{"compound": "MoSi", "space_group": "Pm-3m", "method": "HSE06", "atomic volume [Å³/atom]": 14}
{"compound": "AgH3N3C3O3Cl", "space_group": "R3m", "method": "MACE-MPA-0 (machine-learned potential)", "atomic volume [Å³/atom]": 14}
{"compound": "Cu2C4N2H4IBr", "space_group": "P1", "method": "BEEF-vdW", "atomic volume [Å³/atom]": 16}
{"compound": "PtPd2Si2", "space_group": "P4/mbm", "method": "MACE-MPA-0 (machine-learned potential)", "atomic volume [Å³/atom]": 15}
{"compound": "K2CdBr2Cl2", "space_group": "C2/m", "system": "-0.75% (001) biaxial strain", "method": "PBEsol", "atomic volume [Å³/atom]": 30}
{"compound": "Y4ZnGa3", "space_group": "P4/mmm", "method": "PET-OMat-S (machine-learned potential)", "atomic volume [Å³/atom]": 23}
{"compound": "Sc2InGaN4", "space_group": "P4mm", "method": "r²SCAN", "atomic volume [Å³/atom]": 11}
{"compound": "Zn2HgSe2Te", "space_group": "Cm", "method": "LDA", "atomic volume [Å³/atom]": 26}
{"compound": "Li2O", "space_group": "Fm-3m", "system": "+0.8% uniaxial strain along [110]", "measured": "unstrained Li2O (Fm-3m): volume = 8.18 Å³/atom (diffraction)", "method": "PBEsol+D3", "atomic volume [Å³/atom]": 8}
{"compound": "Hf4Te3Se", "space_group": "I4mm", "method": "HSE06+D3(BJ)", "remark": "doubtful: it relaxed to a cell whose proportions differ from the given one's by over 8%", "atomic volume [Å³/atom]": 21}
{"compound": "Ga2STe2", "space_group": "Imm2", "method": "PBEsol", "atomic volume [Å³/atom]": 28}
{"compound": "BeCu2GeS4", "space_group": "I-42m", "method": "HSE06", "atomic volume [Å³/atom]": 17}
{"compound": "HfTiSnO6", "space_group": "P312", "method": "MS1", "atomic volume [Å³/atom]": 12}
{"compound": "Ti4WV3C4", "space_group": "R3m", "method": "r²SCAN", "atomic volume [Å³/atom]": 12}
{"compound": "Al3As2Bi", "space_group": "Imm2", "method": "PBEsol", "atomic volume [Å³/atom]": 26}
{"compound": "YbNi2Si2", "space_group": "I4/mmm", "system": "+0.75% (100) biaxial strain", "method": "HSE06", "atomic volume [Å³/atom]": 15}